ScSbS3 (P21/m)
functional: HSE06+D3
volume: 22.0 Å³/atom

NdNiB5O10 (P21/c)
functional: r2SCAN meta-GGA
volume: 9.1 Å³/atom
measured: volume = 9.06 Å³/atom (diffraction)

Hf7ZrO16 (I-4m2)
functional: r2SCAN meta-GGA
volume: 11.1 Å³/atom

CaLa2Bi2 (I4/mmm)
functional: r²SCAN+rVV10
volume: 34.6 Å³/atom

Ge23SiO48 (C2)
functional: r²SCANh
volume: 13.5 Å³/atom

Ta2PtS7 (C2/m)
functional: r²SCAN+D4
volume: 20.0 Å³/atom

Y2NiIr3 (R-3m)
functional: r2SCAN meta-GGA
volume: 17.1 Å³/atom

TiSn9O20 (C2/m)
functional: r2SCAN meta-GGA
volume: 11.9 Å³/atom

Sr7W16SbO48 (P1)
functional: r²SCAN+U
volume: 14.4 Å³/atom

Cu16MgCd7O32 (I-4)
functional: r²SCAN+U
volume: 10.5 Å³/atom

MnPt2Al4 (P4/mmm)
functional: r2SCAN meta-GGA
volume: 15.4 Å³/atom

Ag4Ir3BS8O32 (C2/m)
functional: HSE06 hybrid DFT
volume: 12.7 Å³/atom

dimagnesium silicide (Mg2Si) (Fm-3m), no spin
functional: r2SCAN meta-GGA
volume: 21.2 Å³/atom
measured: Mg2Si (Fm-3m): volume = 21.34 Å³/atom (diffraction)

AuRuTe4 (P2/m), no spin
functional: r2SCAN meta-GGA
volume: 27.2 Å³/atom

Rb2TeCl4 (I4/mmm)
functional: r²SCAN+rVV10
volume: 32.9 Å³/atom

wurtz-kesterite Li2ZnSnSe4
functional: r2SCAN meta-GGA
volume: 24.9 Å³/atom
measured: volume = 24.45 Å³/atom (296 K, diffraction)

hexagonal Sb2Te
functional: r²SCAN+D4
volume: 32.0 Å³/atom

CdC2N4H8S2Br2 (Pnma)
functional: r²SCAN+rVV10
volume: 13.2 Å³/atom

hexagonal Pd2Ge, no spin
functional: r2SCAN meta-GGA
volume: 15.0 Å³/atom

Ti2TaC3 (Immm)
functional: r2SCAN meta-GGA
volume: 10.5 Å³/atom

K4Zr5O12 (P-3m1)
functional: r²SCAN+rVV10
volume: 14.5 Å³/atom
measured: volume = 14.58 Å³/atom (diffraction)

Zn2VO4 (P4122)
functional: r2SCAN meta-GGA
volume: 10.6 Å³/atom

Sc2AsS (R-3m)
functional: r²SCAN+rVV10
volume: 18.9 Å³/atom

Zn5Se4S (R3m)
functional: r2SCAN meta-GGA
volume: 22.1 Å³/atom

Rh4SiAs3 (Pm)
functional: r2SCAN meta-GGA
volume: 15.1 Å³/atom

Cu4TiS4 (I-42m)
functional: HSE06 hybrid DFT
volume: 17.7 Å³/atom

AsS2 (C2/m)
functional: rev-vdW-DF2
volume: 21.4 Å³/atom

CaMn2Ge2 (I4/mmm)
functional: r2SCAN meta-GGA
volume: 18.9 Å³/atom
measured: volume = 18.92 Å³/atom (diffraction)

sodium lanthanum titanate (NaLaTi2O6) (Pmn21)
functional: HSE06 hybrid DFT
volume: 11.4 Å³/atom

DyCu4Al (P-6m2)
functional: r2SCAN meta-GGA
volume: 15.1 Å³/atom

Sc7WB24O48 (P1)
functional: r2SCAN meta-GGA
volume: 11.3 Å³/atom

La4PtSi5O18 (P1)
functional: r2SCAN meta-GGA
volume: 14.1 Å³/atom